| crystal | symmetry | case | functional | remark | result | experiment |
|---|---|---|---|---|---|---|
| AsOF | Cc | Ni incorporated on the As sublattice, substitution level 1/12 | HSE | - | computed widest gap near the Fermi level 2.256 eV; computed gap between filled and empty levels 2.220 eV; net spin moment of the cell 3 μB; largest spin moment on one atom 2.089 μB | - |
| NaVF4 | P21/c | O substituting for F (site 3 of 4), 1 in 32 | r²SCAN | - | computed widest gap near the Fermi level 0.487 eV; computed gap between filled and empty levels 0.242 eV | - |
| Sr5Bi2O2 (strontium bismuth oxide) | P4/mmm | - | HSE | - | computed widest gap near the Fermi level 1.198 eV; computed gap between filled and empty levels 1.198 eV | - |
| Ba2OFAt | C2/m | neutral Ba vacancy (3-fold site), periodic cell with 30 atoms | HSE | - | computed widest gap near the Fermi level 3.374 eV; computed gap between filled and empty levels 0.532 eV; net spin moment of the cell 2 μB; largest spin moment on one atom 0.740 μB | - |
| β-indium monoselenide | - | - | GW (G₀W₀@r2SCAN) | - | computed widest gap near the Fermi level 1.413 eV; computed gap between filled and empty levels 1.413 eV | band gap 1.27 eV (300 K, optical absorption) |
| chalcopyrite cadmium germanium arsenide | - | - | WC | doubtful: the k-points may have missed a band edge, or a crossing of bands | computed widest gap near the Fermi level 0.250 eV; computed gap between filled and empty levels 0.250 eV | band gap 0.53 eV |
| Sn4Ge4SSe7 | Pm | - | DD-r2SCANH | - | computed widest gap near the Fermi level 1.134 eV; computed gap between filled and empty levels 1.134 eV | - |
| SiSSe | C2/m | As incorporated on the S sublattice, 25% As doping | evGW@r2SCAN | - | computed widest gap near the Fermi level 2.507 eV; computed gap between filled and empty levels 2.507 eV | - |
| Ni2SiO4 | Fd-3m | P substituting for Ni, 1 in 8 | HISS | - | computed widest gap near the Fermi level 3.337 eV; computed gap between filled and empty levels 3.337 eV; net spin moment of the cell 13 μB; largest spin moment on one atom 1.779 μB | - |
| Ca2NbN3 (calcium niobium nitride) | Cmc21 | - | r²SCAN | - | computed widest gap near the Fermi level 3.112 eV; computed gap between filled and empty levels 3.112 eV | - |
| wolframite-type ScTaO4 | P2/c | - | AM05 | - | computed widest gap near the Fermi level 4.099 eV; computed gap between filled and empty levels 4.099 eV | - |
| InGa7Te2Se6 | P1 | S substituting for Te (next to 1 Ga and 2 In), 1 in 4 | r2SCAN+D3(BJ) | - | computed widest gap near the Fermi level 0.790 eV; computed gap between filled and empty levels 0.790 eV | - |
| zinc-blende ZnS | F-43m | - | GGA-PBEsol | - | computed widest gap near the Fermi level 2.086 eV; computed gap between filled and empty levels 2.086 eV | band gap 3.66 eV (zincblende, 300 K) |
| Ba2CuSi2O7 | P-421m | S substituting for O (site 1 of 3), 1 in 28 | r2SCANh | doubtful | computed widest gap near the Fermi level 2.573 eV | - |
| Mg3BN3 | P4/mmm | Sb substituting for B, 1 in 8 | rSCAN | doubtful: the moment doesn't fit the electron count, so bands are partly filled on this k-mesh | computed widest gap near the Fermi level 0.681 eV; computed gap between filled and empty levels 0.000 eV | - |
| Sn5O6 (tin oxide) | P21/c | - | rev-vdW-DF2 | - | computed widest gap near the Fermi level 1.557 eV; computed gap between filled and empty levels 1.557 eV | - |
| Ge3Si3N8 | P3 | neutral N vacancy (site 6 of 8), periodic cell with 28 atoms | r2SCANh | doubtful: the run may have ended in a false, metastable or unconverged electronic or spin state | computed widest gap near the Fermi level 3.318 eV; net spin moment of the cell 0.250 μB; largest spin moment on one atom 0.032 μB | - |
| Hg2Cd2SeTe3 | P-4m2 | Zn incorporated on the Hg sublattice, substitution level 1/8 | CAM-B3LYP | - | computed widest gap near the Fermi level 2.863 eV; computed gap between filled and empty levels 2.863 eV | - |
| RbNbCl6 (rubidium niobium chloride) | R-3m | - | DD-r2SCANH | - | computed widest gap near the Fermi level 4.385 eV; computed gap between filled and empty levels 4.385 eV | - |
| delafossite silver indium oxide | - | Nb incorporated on the Ag sublattice, substitution level 1/7 | HSE | doubtful: the moment doesn't fit the electron count, so bands are partly filled on this k-mesh | computed widest gap near the Fermi level 0.908 eV; computed gap between filled and empty levels 0.000 eV; net spin moment of the cell 2.252 μB; largest spin moment on one atom 1.485 μB | undoped AgInO2 (R-3m): band gap 2.0 eV |
| magnesium metavanadate | C2/c | In incorporated on the Mg sublattice, substitution level 1/4 | GGA-PBEsol | - | computed widest gap near the Fermi level 2.785 eV; computed gap between filled and empty levels 0.000 eV | - |
| MgCd2Zn3S6 (magnesium cadmium zinc sulfide) | Cm | neutral Zn vacancy (site 1 of 3), periodic cell with 36 atoms | GGA-PBEsol | doubtful: the moment doesn't fit the electron count, so bands are partly filled on this k-mesh | computed widest gap near the Fermi level 1.803 eV; computed gap between filled and empty levels 0.000 eV | - |
| Sn3S2Se4 | - | neutral Se-on-Sn antisite defect (next to 4 S and 2 Se) in a sheet, periodic cell with 27 atoms | HSE | - | computed widest gap near the Fermi level 1.758 eV; computed gap between filled and empty levels 1.758 eV | - |
| HfGeO4 | C2/c | Rh substituting for Ge, 1 in 4 | evGW@r2SCAN | doubtful | computed widest gap near the Fermi level 2.355 eV | - |